Calculated properties

| compound | symmetry | system | functional | volume [Å^3/atom] | measured |
|---|---|---|---|---|---|
| YIn2GaO6 (yttrium indium gallium oxide) | R3 | -2% [1-100] uniaxial strain | PET-OMat-S+D3(BJ) (machine-learned potential) | 12.4 | - |
| rock-salt GeSe | Fm-3m | - | PW91 | 22.8 | GeSe (Pnma): volume = 22.57 Å³/atom (diffraction) |
| InGaAlSb3 | P3m1 | - | PBEsol | 30.7 | - |
| Zn5S2Se3 | I-4m2 | +1% biaxial strain in the (100) plane | Stillinger-Weber (force field) | 21.9 | - |
| HfZrTiSiO8 | I-4m2 | +2% biaxial strain parallel to (110) | PBE | 12.0 | - |
| In2GaAlP4 (indium gallium aluminum phosphide) | P-4m2 | - | SevenNet-l3i5 (machine-learned potential) | 23.5 | - |
| GeSnO4 | Cmmm | - | PBEsol | 10.8 | - |
| CrMoCN | P3m1 | - | PBEsol | 10.9 | - |
| WMoO6 (tungsten molybdenum oxide) | P21/m | - | SevenNet-0 (machine-learned potential) | 14.5 | - |
| Ca-Zn-Cu compound CaZn4Cu | Cmmm | -0.75% biaxial strain parallel to (001) | PBEsol | 16.1 | - |
| Li3MnNi4O8 | C2/m | - | PBE+U | 9.0 | - |
| Zr2S3Te | P3m1 | - | PBE+D3(BJ) | 23.7 | - |
| CdHgZnS3 (cadmium mercury zinc sulfide) | P3m1 | - | PBEsol | 23.1 | - |
| ZnSn2CuO4 (zinc tin copper oxide) | P4mm | - | PBE | 16.4 | - |
| MgZnO2 (magnesium zinc oxide) | P-4m2 | -1% biaxial strain parallel to (001) | SCAN | 11.7 | - |
| HfMnB (hafnium manganese boride) | P-62m | - | MACE-MPA-0 (machine-learned potential) | 12.0 | - |